Compound, Symmetry, System, experiment, Functional, Remark, Result
SrSiO3, Pm-3m, -, -, DD-r2SCANH, -, calculated maximum gap around the Fermi energy 6.298 eV; calculated energy gap between occupied and unoccupied states 6.298 eV
Cd4Hg3S5Se2, Cm, -, -, HSE, -, calculated maximum gap around the Fermi energy 0.720 eV; calculated energy gap between occupied and unoccupied states 0.720 eV
Nb6Mn3O11, P-3m1, "neutral O vacancy (next to 4 Nb), 40-atom cell", -, CAM-B3LYP, not the ground state, calculated maximum gap around the Fermi energy 3.451 eV; calculated energy gap between occupied and unoccupied states 3.451 eV; total spin magnetic moment of the cell 30 μ_B; maximum local spin moment 4.400 μ_B
SrBi2Al2O7, R32, "point defect Si_Al, 1 in 8", -, M05-2X, -, calculated maximum gap around the Fermi energy 4.605 eV; maximum local spin moment 0.123 μ_B
MgLa2ZrO6, P21/c, "Sr substituting for La, 1 in 8", -, HSE, -, calculated maximum gap around the Fermi energy 4.691 eV; calculated energy gap between occupied and unoccupied states 1.324 eV; total spin magnetic moment of the cell 1 μ_B; maximum local spin moment 0.733 μ_B
WMo3S6Te2, P3m1, -, -, vdW-DF2, -, calculated maximum gap around the Fermi energy 0.339 eV; calculated energy gap between occupied and unoccupied states 0.339 eV
GeF2 (germanium(II) fluoride), P212121, -, -, DD-RSH-CAM, -, calculated maximum gap around the Fermi energy 6.699 eV; calculated energy gap between occupied and unoccupied states 6.699 eV
scheelite-type ScVO4, I41/a, "Pb substituting for V, 1 in 4", "undoped ScVO4 (I41/amd): optical gap = 3.49 eV (77 K, lowest band of the luminescence excitation spectrum)", RS-DDH, -, calculated maximum gap around the Fermi energy 2.860 eV; calculated energy gap between occupied and unoccupied states 0.328 eV; total spin magnetic moment of the cell 1 μ_B; maximum local spin moment 0.275 μ_B
KIn5S8, C2/m, -, -, HSE, -, calculated maximum gap around the Fermi energy 2.409 eV; calculated energy gap between occupied and unoccupied states 2.409 eV
CsKAs2P, Fmmm, "point defect Pb_As, 1 in 12", -, HSE, -, calculated maximum gap around the Fermi energy 0.274 eV; calculated energy gap between occupied and unoccupied states 0.274 eV; total spin magnetic moment of the cell 1 μ_B; maximum local spin moment 0.130 μ_B
rutile titanium(IV) oxide, -, -, "band gap = 3.0 eV (rutile, direct)", HSE, -, calculated maximum gap around the Fermi energy 3.441 eV; calculated energy gap between occupied and unoccupied states 3.441 eV
HfZr3S8, -, "As substituting for S (next to 3 Zr) in a sheet, 1 in 24", -, r²SCAN, -, calculated maximum gap around the Fermi energy 1.182 eV; calculated energy gap between occupied and unoccupied states 0.000 eV
ordered Hg0.5Zn0.5Se0.5Te0.5, P-4m2, -, -, HSE, -, calculated maximum gap around the Fermi energy 0.731 eV; calculated energy gap between occupied and unoccupied states 0.731 eV
scheelite lithium yttrium tetrafluoride, -, "point defect Y_Li⁰, 24-atom cell", "undoped LiYF4 (scheelite, I41/a): band gap = 10.3 eV (single crystal)", PBEsol0, -, calculated maximum gap around the Fermi energy 7.052 eV; calculated energy gap between occupied and unoccupied states 2.927 eV
stannite-type Cu2HgSnS4, -, "point defect Al_Cu, 25% Al", "undoped Cu2HgSnS4 (I-42m): band gap = 0.83 eV (powder, UV/Vis/NIR diffuse reflectance)", TASK, -, calculated maximum gap around the Fermi energy 1.098 eV; calculated energy gap between occupied and unoccupied states 0.000 eV
SrPbSn2O6, Imm2, "point defect Va_O⁰ (site 2 of 3), 30-atom cell", -, HSE, -, calculated maximum gap around the Fermi energy 1.733 eV; calculated energy gap between occupied and unoccupied states 1.733 eV
MgMoN2, P63/mmc, -, -, HSE, -, calculated maximum gap around the Fermi energy 1.215 eV; calculated energy gap between occupied and unoccupied states 1.215 eV
wurtzite cadmium monosulfide, -, -, band gap = 2.4 eV (bulk), rMS-RPBEl, -, calculated maximum gap around the Fermi energy 1.511 eV; calculated energy gap between occupied and unoccupied states 1.511 eV
Ba3InS4Cl, I4/mcm, "point defect Li_i⁰, 36-atom cell", -, sX-LDA, -, calculated maximum gap around the Fermi energy 2.237 eV; calculated energy gap between occupied and unoccupied states 0.652 eV; total spin magnetic moment of the cell 1 μ_B; maximum local spin moment 0.240 μ_B
AgVF6, R-3, "point defect Au_Ag, 1 in 4", -, r²SCAN, -, calculated maximum gap around the Fermi energy 0.772 eV; calculated energy gap between occupied and unoccupied states 0.772 eV
Na2In2GeSe6, Cc, "point defect Al_Ge, 1 in 4", "undoped Na2In2GeSe6 (Cc): band gap = 2.47 eV (powder, UV-vis-NIR diffuse reflectance)", HSE, -, calculated maximum gap around the Fermi energy 1.571 eV; calculated energy gap between occupied and unoccupied states 0.777 eV; total spin magnetic moment of the cell 1 μ_B; maximum local spin moment 0.270 μ_B
BaTeI, C2/m, "point defect Va_I⁰, 30-atom cell", -, HSE, -, calculated maximum gap around the Fermi energy 1.262 eV; calculated energy gap between occupied and unoccupied states 0.000 eV
Mg2HgTe3, Cc, "point defect Ag_Mg (site 1 of 2), 25% Ag", -, HSE, -, calculated maximum gap around the Fermi energy 1.529 eV; calculated energy gap between occupied and unoccupied states 0.000 eV
NbTeBr3, P2/c, "point defect Va_Br⁰ (site 1 of 3), 40-atom cell", -, DD-r2SCANH, -, calculated maximum gap around the Fermi energy 1.529 eV; calculated energy gap between occupied and unoccupied states 1.529 eV; total spin magnetic moment of the cell 1 μ_B; maximum local spin moment 0.880 μ_B
Sn2HfF8, -, "neutral F vacancy (site 3 of 3) in a sheet, 33-atom cell", -, HISS, -, calculated maximum gap around the Fermi energy 2.799 eV; calculated energy gap between occupied and unoccupied states 1.948 eV; total spin magnetic moment of the cell 1 μ_B; maximum local spin moment 0.133 μ_B
h-boron nitride, -, -, band gap = 6.0 eV (hexagonal), HSE, -, calculated maximum gap around the Fermi energy 5.520 eV; calculated energy gap between occupied and unoccupied states 5.520 eV
Cd3HgZn4S8, Pm, "Li substituting for Zn (site 1 of 4), 1 in 8", -, HSE, -, calculated maximum gap around the Fermi energy 2.216 eV; calculated energy gap between occupied and unoccupied states 0.000 eV
CaGa2As2, P63/mmc, "point defect Bi_As, 25% Bi", -, HSE, "doubtful: the k-mesh, or the interpolation on it, may be too coarse", calculated maximum gap around the Fermi energy 0.208 eV; calculated energy gap between occupied and unoccupied states 0.208 eV
CdHg3Zn2S6, P3m1, -, -, HSE, -, calculated maximum gap around the Fermi energy 1.196 eV; calculated energy gap between occupied and unoccupied states 1.196 eV
ordered PbSnSe0.75Te1.25, Cm, -, -, LDA, -, calculated maximum gap around the Fermi energy 0.270 eV; calculated energy gap between occupied and unoccupied states 0.270 eV
Y3SbO7, Cmcm, -, -, DD-PBE0, -, calculated maximum gap around the Fermi energy 5.769 eV; calculated energy gap between occupied and unoccupied states 5.769 eV
CdSiP2 (cadmium silicon diphosphide), I-42d, "point defect Ni_Si, 1 in 8", undoped CdSiP2 (I-42d): band gap = 2.2 eV, HSE, -, calculated maximum gap around the Fermi energy 1.098 eV; calculated energy gap between occupied and unoccupied states 0.000 eV